First-principles data

Within optB88-vdW, PtS₂SnTe₂ (P2/m) (ε = -3.6% along [100], all other strain components zero) is found to have a density of states within about 0.2 eV of the Fermi level of 0.200 states/eV per atom.
NScTi (P6̄m2) was studied in HSE, where its density of states within about 0.2 eV of the Fermi level equals 0.242 states/eV per atom, its shear modulus (Hill average) equals 96.20 GPa, its Young's modulus (Hill average) equals 234.8 GPa, its elastic constant C11 equals 331.5 GPa, its elastic constant C12 equals 83.90 GPa and its elastic constant C13 equals 38.17 GPa.
Ta (Im-3m) (+2% uniaxial strain along [001], other dimensions held) was studied in HSE, where its density of states within about 0.2 eV of the Fermi level equals 1.080 states/eV per atom and its mean Fermi velocity equals 6.951 10⁵ m/s.
AgAu₂In₂Pd₃ (C222) was studied in optB88-vdW, where its density of states within about 0.2 eV of the Fermi level equals 0.349 states/eV per atom.
Within HSEsol, Pt₃Se₄Te₂ (P3m1) (+1.6% [112̄0] uniaxial strain) is found to have a density of states within about 0.2 eV of the Fermi level of 0.235 states/eV per atom.
Within r2SCAN+rVV10+SOC, Au₂LaP₂Sr (P3̄m1) is found to have a density of states within about 0.2 eV of the Fermi level of 0.333 states/eV per atom.
Within HSE12s, MoRuTi (P4/nmm) is found to have a density of states within about 0.2 eV of the Fermi level of 0.480 states/eV per atom.
Within GGA-PBEsol, O₄Ti₃ (I4/mmm) is found to have a density of states within about 0.2 eV of the Fermi level of 0.307 states/eV per atom.
Within HSE, Rh₃SiZr₂ (R3̄m) is found to have a density of states within about 0.2 eV of the Fermi level of 0.422 states/eV per atom.
Within SCAN+rVV10, As₃Sc₄Se (Pm3̄m) is found to have a density of states within about 0.2 eV of the Fermi level of 0.216 states/eV per atom.
Al₂ScTiZn₄ (P4/mmm) was studied in HSE, where its density of states within about 0.2 eV of the Fermi level equals 0.275 states/eV per atom, its spin polarisation near the Fermi level equals 40.32 % and its largest spin moment on one atom equals 1.135 μB.
CdMgPd₃Si (R3m) (+1.6% [11̄00] uniaxial strain) was studied in LDA, where its density of states within about 0.2 eV of the Fermi level equals 0.222 states/eV per atom.
Ta2ZrSi2C5 (P3m1) was studied in GGA-PBEsol, where its density of states within about 0.2 eV of the Fermi level equals 0.371 states/eV per atom.
Within r²SCAN, AgAl (P2/m) is found to have a density of states within about 0.2 eV of the Fermi level of 0.320 states/eV per atom, a Drude plasma energy (mean over directions) of 7.118 eV and a resistivity times mean free path, ρλ (mean over directions) of 10.24 10⁻¹⁶ Ω m².
Within HSE12s, BaGeSnSr (Amm2) is found to have a density of states within about 0.2 eV of the Fermi level of 0.279 states/eV per atom and a mean Fermi velocity of 4.339 10⁵ m/s.
Cd4SeTe3 (Cmmm) (on the lattice of Ca4SeTe3) was studied in GAM, where its density of states within about 0.2 eV of the Fermi level equals 0.595 states/eV per atom.
Within HISS, AgIn₃Ni₂ (Cmmm) is found to have a density of states within about 0.2 eV of the Fermi level of 0.332 states/eV per atom.
Within r2SCAN+SOC, ordered Si₀.₅Sn₀.₅ (Cm) (6 GPa) is found to have a density of states within about 0.2 eV of the Fermi level of 0.044 states/eV per atom.
IrNi (R3̄m) was studied in LDA, where its density of states within about 0.2 eV of the Fermi level equals 1.487 states/eV per atom, its mean Fermi velocity equals 3.552 10⁵ m/s, its Drude plasma energy (mean over directions) equals 7.667 eV, its Drude plasma energy (in the basal plane) equals 7.757 eV, its Drude plasma energy (along c) equals 7.485 eV and its resistivity times mean free path, ρλ (mean over directions) equals 4.155 10⁻¹⁶ Ω m².
molybdenum (Mo) (ε = +3% along [001], all other strain components zero) was studied in r²SCAN, where its density of states within about 0.2 eV of the Fermi level equals 0.584 states/eV per atom, its mean Fermi velocity equals 8.006 10⁵ m/s, its Drude plasma energy (mean over directions) equals 8.366 eV, its Drude plasma energy (in the basal plane) equals 8.382 eV, its Drude plasma energy (along c) equals 8.334 eV and its resistivity times mean free path, ρλ (mean over directions) equals 6.472 10⁻¹⁶ Ω m². Experimentally, Mo (Im-3m) has a product of resistivity and mean free path of 7.7 10⁻¹⁶ Ω m² (film, 295 K, by Fuchs' model, Fuchs-Sondheimer fit of resistivity against thickness). Experimentally, unstrained Mo (Im-3m) has a plasma energy of 7.46 eV (by Drude fit to optical constants), a plasma energy of 7.2 eV (295 K, Drude fit) and a plasma energy of 7.5 eV.
Within r²SCAN, AgInSnTi (Pmmm) (same cell size and shape as ZrAgInSn) is found to have a density of states within about 0.2 eV of the Fermi level of 0.504 states/eV per atom, a mean Fermi velocity of 4.522 10⁵ m/s, a Drude plasma energy (mean over directions) of 4.346 eV and a resistivity times mean free path, ρλ (mean over directions) of 15.75 10⁻¹⁶ Ω m².
Within rSCAN, AsGa₃Sb₂ (P3m1) (same cell size and shape as Al₃AsSb₂) is found to have a density of states within about 0.2 eV of the Fermi level of 0.022 states/eV per atom.
Within GGA-PBEsol, Pd₃S₂ (R32) is found to have a density of states within about 0.2 eV of the Fermi level of 0.335 states/eV per atom.
Within GGA-PBEsol, HfTaIn4 (P4/mmm) (-1% biaxial strain in the (001) plane) is found to have a density of states within about 0.2 eV of the Fermi level of 0.426 states/eV per atom, an energy relative to the unstrained cell of 2.567 meV/atom and a mean in-plane stress, positive in tension of -1.976 GPa.
ZrTiSe4 (P2/m) was studied in LDA, where its density of states within about 0.2 eV of the Fermi level equals 0.256 states/eV per atom.
Within vdW-DF-cx, La₂Pt (I4/mcm) is found to have a density of states within about 0.2 eV of the Fermi level of 1.172 states/eV per atom.
CSi₇ (Amm2) (+2.25% shear, axes [100] and [001]) was studied in GGA-PBEsol, where its density of states within about 0.2 eV of the Fermi level equals 0.115 states/eV per atom, its energy relative to the unstrained cell equals 2.019 meV/atom and its shear stress equals 1.656 GPa.
TiNiSi4 (R-3m) (+1.5% uniaxial strain along [11-20], other dimensions held) was studied in LDA, where its density of states within about 0.2 eV of the Fermi level equals 0.369 states/eV per atom, its energy relative to the unstrained cell equals 2.393 meV/atom and its uniaxial stress, positive in tension equals 3.520 GPa.
Cr2Ni (Fmmm) (on the lattice of Nb2Ni) was studied in HSEsol, where its density of states within about 0.2 eV of the Fermi level equals 0.765 states/eV per atom and its mean Fermi velocity equals 3.475 10⁵ m/s.
Pd₂TaZn (P4/mmm) was studied in r2SCAN+rVV10, where its density of states within about 0.2 eV of the Fermi level equals 0.457 states/eV per atom.
Within r²SCAN, GaGe₃Ti₂ (Amm2) is found to have a density of states within about 0.2 eV of the Fermi level of 0.306 states/eV per atom.
Ir₂ZnZr (P4/mmm) (+0.75% biaxial strain parallel to (110)) was studied in HSE12s, where its density of states within about 0.2 eV of the Fermi level equals 0.168 states/eV per atom, its mean Fermi velocity equals 5.571 10⁵ m/s, its energy relative to the unstrained cell equals 2.361 meV/atom and its mean in-plane stress, positive in tension equals 3.077 GPa.